Simulation summary

optB88-vdW run on MgCdZnTe3 in P3m1, I substituting for Te (next to 4 Cd), 1 in 18 finished: computed widest gap near the Fermi level = 0.975 eV, computed gap between filled and empty levels = 0.000 eV
GGA-PBEsol run on S2 Se1 Zn3 in R3m, #160 finished: lattice constant a = 3.850 Å, lattice constant c = 28.42 Å
SevenNet-l3i5+D3(BJ) (machine-learned potential) run on chalcopyrite AgGaS2 in I-42d finished: volume = 21.3 Å³ per atom [observed: volume 21.15 Å³/atom (diffraction)]
GGA-PBEsol run on Al1 N1 O4 in P2₁, #4, (1 0 0) surface plane, slab thickness = 7.8 Å finished: electron affinity = 5.75 eV
GGA-PBEsol run on Al1 Au2 Sn1 in P6̄m2, #187, (112̄0) surface plane, slab thickness = 6.1 Å finished: work function = 4.45 eV
DFT-LDA run on C1 Ge1 Si2 in P6₃mc, #186, substitutional arsenic on the carbon site, substitution level 1/8 finished: density of states within about 0.4 eV of the Fermi level = 0.183 states/eV per atom
GGA-PBE run on tetragonal LaVO4 in I41/amd, (100) surface, 3.8 Å film finished: surface energy = 0.46 J/m²
PET-MAD-S 1.6 (machine-learned potential) run on ordered InP₀.₆As₀.₄ in R3m, #160, (112̄0) surface plane, slab thickness = 6.4 Å finished: surface energy = 0.71 J/m²
vdW-DF run on Mo2 Nb1 Se8 W1 in Pmm2, #25, neutral molybdenum vacancy (site 1 of 2), 24-site supercell, all Δμ = 0 relative to the elemental phases (remark: doubtful: it includes the strain energy of another functional's geometry) finished: defect formation energy = 4.31 eV
r²SCAN run on ordered CdS₀.₇₅Se₀.₂₅ in Pmm2, #25, substitutional aluminum on the cadmium site (next to 4 S), substitution level 1/16 finished: lattice constant a = 4.194 Å, lattice constant b = 8.400 Å, lattice constant c = 5.919 Å, mean distance from the doped site to its 4 nearest neighbours = 2.298 Å, change in volume per atom = -0.554 %
vdW-DF run on Co2 In9 K1 in P6/mmm, #191 finished: density of states within about 0.4 eV of the Fermi level = 0.322 states/eV per atom
GGA-PBEsol run on Ga3AlN2As2 in Cmm2, neutral Ga-on-Al antisite, 32-atom cell (remark: doubtful) finished: density of states within about 0.4 eV of the Fermi level = 0.118 states/eV per atom
AM05 run on epsilon-TaN in P6̄2m, #189, (101̄0) surface plane, slab thickness = 12.0 Å finished: work function = 3.88 eV [observed: TaN (phase not stated): work function 4.3 eV (film, approximate, gate metal)]
GGA-PBEsol run on Mn1 Se1 in P6₃/mmc, #194, (101̄0) surface plane, slab thickness = 13.1 Å (remark: not the ground state) finished: density of states within about 0.2 eV of the Fermi level = 0.638 states/eV per atom, spin polarisation near the Fermi level = 10.54 %, largest spin moment on one atom = 3.742 μB
SCAN run on Al3 Sc1 in P4/mmm, #123, substitutional germanium on the aluminum site (site 1 of 2), 16.7% Ge-doped, under -1.5% (001) epitaxial strain finished: density of states within about 0.4 eV of the Fermi level = 0.403 states/eV per atom
GGA-PBEsol run on Co1 Ir2 Si6 in Immm, #71 finished: energy of formation = -0.56 eV per atom